Computed values

Compound, Space group, System, Theory, Result, measured
Sc3Se3S, I4132, -, r2SCAN, E_form -2.00 eV atom⁻¹, -
Os2HfSi, Fm-3m, "temperature: 900, bands: hse06, carriers: holes, doping: 19", "AMSET without the carriers' screening of phonons (r2SCAN's bands fitted to HSE06's, with spin-orbit coupling)", "μh (AMSET, 900 K) 91 cm2/V·s; hole mobility μh at 900 K along the second-highest-mobility axis (AMSET) 91 cm2/V·s; polar optical phonon (POP) fraction of intrinsic hole scattering at 900 K 90 %; polar optical phonon scattering rate of holes in the pure crystal at 900 K 71.2 per ps; μp from AMSET at 900 K and 10¹⁹ holes/cm³ 86 cm2/V·s; AMSET electrical conductivity at 900 K for a hole concentration of 10¹⁹ cm⁻³ 138 S/cm", -
Li2Cu4GeSi, P4/mmm, -, r2SCAN, polarization contrast in reflectance at 633 nm 2 points; color coordinate difference a* − b* 59, -
MgAl2Te4, I-4, -, HSEsol, V/N 31.7 Å^3/atom, -
Ge9Si, I-4m2, -, r2SCAN, K0 74 GPa, -
RbTlO2, I-42d, -, r2SCAN, density 6.65 g/cm^3; E_compound − E_competing phases 40 meV/atom; cohesive energy Ec 3.19 eV atom⁻¹, -
InGa3N4, P-4m2, temperature: 300, "Boltzmann equation in PET-MAD, on a structure that the potential relaxed and DFT didn't", "orientationally averaged κph at T = 300 K from the BTE with MLIP force constants 89.78 W m⁻¹ K⁻¹; BTE-calculated κ_latt in the direction of easiest heat flow at 300 K (ML interatomic potential) 103.05 W m⁻¹ K⁻¹; Boltzmann-transport lattice thermal conductivity κl along the poorest-conducting direction at 300 K from a machine-learned force field 63.24 W m⁻¹ K⁻¹; κph anisotropy ratio (max/min, 300 K, MLFF + BTE) 1.63; directionally averaged lattice thermal conductivity κL of the isotopically pure crystal at 300 K from the phonon BTE with an ML potential 103.28 W m⁻¹ K⁻¹; mean frequency-normalised phonon linewidth at 300 K from MLIP-based Boltzmann transport 0.20 %", "In0.25Ga0.75N (alloy, P63mc): thermal conductivity = 2.8 W/(m K) (film, 608 nm, 295 K, time-domain thermoreflectance)"
LiCaPdAgSb2, R3m, -, r2SCAN+rVV10, magnetic moment 0.00 μB/atom, -
TbCoIn5, P4/mmm, -, r2SCAN, V/N 22.0 Å^3/atom, -
MnAl3N4, P-43m, -, "r2SCAN, from the optical spectrum", free-carrier plasma energy 2.34 eV, -
Li3MgSi4, P41, -, r2SCAN, density 2.05 g/cm^3; E_compound − E_competing phases 86 meV/atom; cohesive energy Ec 3.25 eV atom⁻¹; density of states at the Fermi energy 0.23 per eV per atom, -
β-Ga2Se3, Cc, -, r2SCAN+rVV10, magnetic moment 0.00 μB/atom, -
Sr2NiO4, Fd-3m, -, r2SCAN, theoretical energy band gap 0.00 eV, -
Tb2InGe2 (100) surface, P4/mbm, -, r2SCAN, WF 3.85 eV, -
BaNi3P7, Imm2, -, r2SCAN, highest Γ-point phonon frequency without LO–TO splitting 491 cm-1; wavenumber of the softest optical phonon 44 cm-1; frequency of Ba vibrating in phase with its periodic images 49 cm-1, -
CoAl4, Cmmm, -, r2SCAN, K0 118 GPa, -
Sr2PdO3, Immm, -, "r2SCAN with independent particles and HSE06's gap, at long wavelengths", independent-particle birefringence Δn in the long-wavelength limit 0.196; index of refraction n(λ → ∞) at the independent-particle level 2.14, -
Ba2YMgSb3, P63/mmc, -, r2SCAN, density 4.94 g/cm^3; E_compound − E_competing phases 97 meV/atom; cohesive energy Ec 3.64 eV atom⁻¹, -
Sr3Ta2O8, C2/c, -, HSE06, theoretical lowest direct bandgap 5.67 eV; theoretical band gap including spin-orbit coupling 5.66 eV; density 6.28 g/cm^3; E_compound − E_competing phases 48 meV/atom, -
ZnIn2SiSb4, I-42m, -, HSE06+D3, magnetic moment 0.00 μB/atom, -
ScAsTe, Pnma, -, r2SCAN, K0 73 GPa, -
Cu2Ti3Nb2O12, C2, -, HSE06, E_form -2.60 eV atom⁻¹, -
LiThSb2, P4/nmm, -, optB86b-vdW, density 7.88 g/cm^3; E_compound − E_competing phases 19 meV/atom; density of states at the Fermi energy 0.32 per eV per atom, -
Tl2SiS4, P-1, -, r2SCAN+rVV10, V/N 25.9 Å^3/atom, -